DFT results

crystal, space group, system, theory, remark, result, lab value
TaSe2, P-6m2, -2% biaxial strain in the (0001) plane, HSE06+D3(BJ), -, calculated Eg 0.0 eV, "unstrained TaSe2 (phase not stated): band gap 0 eV (a metal, no gap)"
D022 Pd3Ta, -, -, PBEsol, -, V/N 15 Å^3/atom, volume 15.01 Å³/atom (diffraction)
B2 VFe, -, -, PBEsol, -, DOS near EF (about ±0.2 eV) 1.351 states/eV per atom; mean Fermi velocity ⟨vF⟩ 2.820 10⁵ m/s; degree of spin polarisation around EF 61.61 %; maximum site-projected spin moment 0.924 μ_B, "ordered moment 0.9 μB (for Fe, ordered alloy, sublattice average, slight atomic disorder, neutron diffraction)"
monoclinic Pb5SrTe6, C2/m, biaxially strained by +4.5% in the (010) plane, r2SCAN+rVV10, -, calculated Eg 1.2 eV, -
orthorhombic AuPd2W3Hf6, Cmmm, -, WC, -, DOS near EF (about ±0.4 eV) 0.726 states/eV per atom, -
tetragonal Cu3Ti, P4/mmm, -, r2SCAN, -, mass density 7.753 g/cm3; mean nearest-neighbour (NN) spacing 2.545 Å; unit cell dimension a 2.688 Å; c 7.071 Å; average of the 12 shortest interatomic distances from the Ti site 2.695 Å, -
orthorhombic Mo9W2Nb, Immm, biaxially strained by -1.5% in the (010) plane, AM05, -, calculated Eg 0.0 eV, -
MgZn4Se5, I-4m2, -4.5% biaxial strain in the (001) plane, PBEsol, -, V/N 22 Å^3/atom, -
orthorhombic TiZrHf2O8, Cmm2, biaxially strained by +1.2% in the (001) plane, r2SCAN, -, maximum first-shell bond length around hafnium 2.120 Å; perpendicular strain ε⊥ along the (001) normal -0.726 %, -
orthorhombic In2AlZn3Y3La3, Imm2, -, HSE06, -, formation energy -0.5 eV per atom, -
2H-NbSe2, -, biaxially strained by +3% in the (0001) plane, rVV10, -, DOS near EF (about ±0.2 eV) 1.094 states/eV per atom; strain-induced change in total energy 21.13 meV atom⁻¹; mean in-plane stress σ∥ (positive = tensile) 4.578 GPa, -
tetragonal ZnRuZr2, P4/mmm, -, revTPSS, doubtful, mean Fermi velocity ⟨vF⟩ 3.517 10⁵ m/s, -
monoclinic HfZnS2O, Cc, -, LDA, -, polycrystalline shear wave velocity 2.637 km s⁻¹; θD^el 346.2 K, -
Al3BN4, P-43m, -, rev-vdW-DF2, without LO-TO splitting, ω_max(Γ) 759 cm^-1, -
hexagonal Ni2Rh3Ti3B, P-62m, -, r2SCAN, -, DOS near EF (about ±0.4 eV) 0.431 states/eV per atom; maximum zone-centre phonon frequency ω_max of the modelled cell 547.4 cm^-1, -
cubic RuNb3, Fm-3m, -, HSE06, -, DOS near EF (about ±0.2 eV) 0.471 states/eV per atom; mean Fermi velocity ⟨vF⟩ 6.256 10⁵ m/s, -
rhombohedral ZnNa4As2, R-3m, biaxially strained by -1.6% in the (0001) plane, HSE06, -, softest optical mode frequency at q = 0 (negative if unstable) 40.21 cm^-1, -
hexagonal Ga3Cu2La, P6/mmm, -, PBEsol, -, softest optical mode frequency at q = 0 (negative if unstable) 78.81 cm^-1, -
Zn4Sb2IBr, I-4, on the lattice of Zn4As2IBr, PBEsol, without LO-TO splitting, ω_max(Γ) 265 cm^-1, -
monoclinic MgSr2I6, C2/m, -, DSH, -, calculated Eg 5.3 eV, -
monoclinic Sr3P2, C2/m, -, PET-OMat-S (machine-learned potential), -, bulk modulus 34 GPa, -
tetragonal CuNb, P4/mmm, -, LDA, -, formation energy 0.1 eV per atom, -
Y4Ir2AgAuC2, I4/mmm, -, HSE06, -, V/N 19 Å^3/atom, -
hexagonal Al2Y, P63/mmc, -, HSE06, -, calculated Eg 0.0 eV, "Al2Y (Fd-3m): band gap 0 eV (a metal, no gap)"